DFT results

trigonal Ga₂BAs₃ in #156, (112̄0)-oriented surface, 3.9 Å slab | HSE06 | conduction band minimum below the vacuum level 3.49 eV
Ni₂Ga₂S₄Br₃Cl, two-dimensional structure | r2SCAN | average DOS within approximately ±0.4 eV of the Fermi level 0.327 states/eV per atom | maximum local spin moment 0.181 μ_B | mixing enthalpy ΔH_mix with respect to NiGaS₂Br₂ and NiGaS₂Cl₂ in the same 2D structure 4.666 meV/atom
cubic AlP, (110)-oriented surface, 11.6 Å slab | r2SCAN0 | conduction band minimum below the vacuum level 3.99 eV
monoclinic ZrHf₂N₄ in #6 | PBE | cell length a 8.140 angstrom | unit cell dimension b 3.631 angstrom | c lattice constant 8.518 angstrom
BN, Si(N) center in a sheet, 1 out of 16 | PBE (remark: doubtful) | ionisation energy 5.29 eV
CaI2 in Pnnm | SevenNet-0 (machine-learned potential) | volume per atom 42.9 Å³/atom
3R-WS2 in R3m | LDA | theoretical E_gap 0.87 eV; vs measured: optical gap 2.07 eV (3R)
Ge2N2O in Cmc21, (010) surface, 8.8 Å film | PBE | conduction band minimum below the vacuum level 4.93 eV
CrB-type NbB in Cmcm, (001) surface, 9.5 Å film | vdW-DF-C09 | average DOS within approximately ±0.2 eV of the Fermi level 0.297 states/eV per atom
PbSb2O6 in P-31m | r2SCAN | theoretical widest band gap in the vicinity of the Fermi level 2.611 eV | theoretical highest occupied to lowest unoccupied eigenvalue gap 2.611 eV; vs measured: optical gap 3.54 eV (taking the edge as indirect, at an unstated temperature, by diffuse reflectance, on a powder)
Mg2CdZn2O5 in Cm, neutral Cd-on-Zn antisite (site 1 of 2), 30-atom cell, from the pure elements | PET-MAD-S 1.6 (machine-learned potential) | defect formation enthalpy ΔHf 1.06 eV
rhombohedral NbSiC₂ in #160, Oᵢ× center, 28 atoms per supercell, pure elements as reference | r2SCAN | defect formation enthalpy ΔHf -1.43 eV